Calculated properties

PaS2I in Pmmn by HSE06 → calculated E_g (direct) 1.72 eV, calculated E_g (with SOC) 1.29 eV, calculated minimum vertical band gap in the presence of SOC 1.36 eV
BaCaNiF6 in P-31c by HSE06 → calculated E_g (direct) 6.59 eV
Ba3NpN4 in Pmn21 by r²SCAN → calculated E_g (direct) 0.66 eV, calculated E_g (with SOC) 0.40 eV
CoAt2 in I-42d by HSE06 → calculated E_g (direct) 2.91 eV, calculated E_g (with SOC) 2.35 eV
Na2Cu4S3 in C2/m by HSE06 → calculated E_g (direct) 0.78 eV, calculated E_g (with SOC) 0.77 eV, calculated minimum vertical band gap in the presence of SOC 0.77 eV
VCrGa in I4mm by HSE06 → calculated E_g (direct) 1.62 eV
MnTi4Se8 in R-3m by HSE06 → calculated E_g (direct) 0.29 eV
alpha-TeO2 in P41212 by GW (G0W0 from r2SCAN) → calculated E_g (direct) 4.63 eV, Z(VBM) 0.77, Z_CBM 0.81, calculated E_g (with SOC) 4.47 eV, calculated minimum vertical band gap in the presence of SOC 4.54 eV [expt.: smallest direct gap 3.79 eV (alpha-TeO2 (paratellurite), powder, diffuse reflectance spectroscopy), band gap 3.58 eV (powder, 295 K, diffuse reflectance)]
KAuPSe2S in C2/m by HSE06 → calculated E_g (direct) 2.00 eV, calculated E_g (with SOC) 1.83 eV, calculated minimum vertical band gap in the presence of SOC 1.97 eV
K2AuAsI6 in R3 by r2SCAN+rVV10 → calculated E_g (direct) 1.84 eV, calculated E_g (with SOC) 1.71 eV
NaPdPSe4 in I4/mcm by r2SCAN+rVV10 → calculated E_g (direct) 1.40 eV
Li4SrCaSi2O8 in Pbcm by HSE06 → calculated E_g (direct) 6.74 eV, calculated E_g (with SOC) 6.74 eV
ordered Rb0.5K1.5O in P-4m2 by r²SCAN → calculated E_g (direct) 2.12 eV
Cs5Nb2S4Br9 in Immm by HSE06 → calculated E_g (direct) 2.77 eV, calculated E_g (with SOC) 2.76 eV
LaGdCu2O4 in P-3m1 by HSE06 → calculated E_g (direct) 3.93 eV
K3CuMg2Cl9 in C2/m by HSE06 → calculated E_g (direct) 2.38 eV